At the HSE06 level, Pt2Cu2Ga (R-3m) shows a volume per atom of 14 Å^3/atom.
At the r²SCAN-L level, ScPt6Ag (P4/mmm) (+1.6% biaxial strain in the (001) plane) shows a volume per atom of 16 Å^3/atom.
According to GGA-PBEsol, HfCr4Al3 (P4/mmm) has a volume per atom of 14 Å^3/atom.
At the r²SCAN+rVV10 level, C4N5Se3 (P-1) (+1% biaxial strain in the (001) plane) shows a volume per atom of 15 Å^3/atom.
At the GGA-PBEsol level, Ba2CoLiN (P4/mmm) shows a volume per atom of 23 Å^3/atom.
At the r²SCAN level, WCo5 (Cmmm) shows a volume per atom of 11 Å^3/atom.
According to r²SCAN, KNaZnCdSbP (P3m1) has a volume per atom of 27 Å^3/atom.
According to HSE06, Ag5Se2Cl (C2/m) (+1.6% biaxial strain in the (001) plane) has a volume per atom of 23 Å^3/atom.
According to HSE06+D3, CO2-III (Cmce) (at 6 GPa) has a volume per atom of 11 Å^3/atom. Measurements on CO2 (Pa-3) at ambient pressure find a volume of 14.82 Å³/atom (150 K, diffraction).
At the SevenNet-0 (machine-learned potential) level, Heusler MnCo2Sb (Fm-3m) shows a volume per atom of 14 Å^3/atom.
According to HSE03, WCu3 (Immm) has a volume per atom of 13 Å^3/atom.
According to GGA-PBEsol, Ba6Cu5O15 (R32) has a volume per atom of 14 Å^3/atom.
At the AM05 level, Rb3ReO4 (Imm2) (+1.2% uniaxial strain along [001]) shows a volume per atom of 23 Å^3/atom.
According to HISS+SOC, ordered TaGa0.75Al0.25 (Pmm2) (+1% uniaxial strain along [001]) has a volume per atom of 16 Å^3/atom.
At the HSE06 level, C14 TiCr2 (P63/mmc) (-3% biaxial strain in the (0001) plane) shows a volume per atom of 13 Å^3/atom. As measured, unstrained TiCr2 (P63/mmc) has a volume of 14.05 Å³/atom (diffraction).
At the GGA-PBEsol level, NaMg2AlSeS3 (Cm) (+2% biaxial strain in the (010) plane) shows a volume per atom of 24 Å^3/atom.
At the PET-MAD-S 1.6 (machine-learned potential) level, La4Zn4SiGe3 (C2) shows a volume per atom of 23 Å^3/atom.
According to HSE06, ordered Na0.8Li0.2I (R-3m) (+1% biaxial strain in the (11-20) plane) has a volume per atom of 33 Å^3/atom.
At the MACE-MPA-0 (machine-learned potential) level, RhCo3Ni2 (Amm2) (-2.4% biaxial strain in the (001) plane) shows a volume per atom of 11 Å^3/atom.
At the r²SCAN+D3(BJ) level, GaSeS (P-1) shows a volume per atom of 23 Å^3/atom.
According to vdW-DF2, Ag2AlBSe4 (I-4) has a volume per atom of 24 Å^3/atom.
According to r²SCAN, MnNi5Ga6 (Immm) (-1% biaxial strain in the (001) plane) (remark: not the ground state; doubtful: it relaxed to a cell whose proportions differ from the given one's by over 8%) has a volume per atom of 12 Å^3/atom.
At the PET-MAD-S 1.6 (machine-learned potential) level, calcium titanate-type magnesium aluminum oxide (+2.4% biaxial strain in the (001) plane) shows a volume per atom of 9 Å^3/atom. As measured, unstrained MgAl2O4 (Fd-3m) has a volume of 9.42 Å³/atom (diffraction).
At the r²SCAN+D3(BJ) level, 3R-molybdenum(IV) selenide (-1% uniaxial strain along [0001]) shows a volume per atom of 20 Å^3/atom.